Crystal	Symmetry	expt.	Method	Atomic volume [Å^3/atom]
fayalite (iron orthosilicate)	-	volume 11.01 Å³/atom (diffraction)	r²SCAN+rVV10	11
L12-ordered Fe$_3$Pt	-	volume 14.49 Å³/atom (diffraction)	MACE-MPA-0 (a learned potential that was trained on PBE), at its own relaxed structure and not DFT's	13
BaV$_2$O$_5$(SeO$_3$)	Pnma	volume 14.02 Å³/atom (296 K, diffraction)	vdW-DF-cx	14
α-titanium	P6$_3$/mmc	volume 17.66 Å³/atom (diffraction)	SCAN	17
IrO2	P42/mnm	volume 10.68 Å³/atom (diffraction)	rVV10	11
BST50 (BaSrTi$_2$O$_6$)	Fm$\bar{3}$m	-	LDA	12
CsDyZnTe$_3$	Cmcm	volume 35.46 Å³/atom (153 K, diffraction)	PBE0	37
cubic RbBH4	F-43m	-	LAK	14
klockmannite copper(II) selenide	P6$_3$/mmc	volume 19.31 Å³/atom (diffraction)	rVV10	21
Ca$_2$AlTaO$_6$	P2$_1$/c	-	PBEsol	11
haydeeite (Cu$_3$Mg(OH)$_6$Cl$_2$)	-	volume 10.88 Å³/atom (293 K, diffraction)	AM05	11
chalcopyrite LiGaTe2	I-42d	-	r²SCAN+D3	29
CuAs2O4	P42/mbc	volume 14.65 Å³/atom (diffraction)	optB88-vdW	15
rocksalt ytterbium phosphide	-	volume 21.39 Å³/atom (diffraction)	OFR2	21
defect chalcopyrite cadmium indium telluride	-	volume 34.10 Å³/atom (diffraction)	PBE	37
AgAsSe$_2$	R$\bar{3}$m	volume 22.54 Å³/atom (diffraction)	r²SCAN+rVV10	21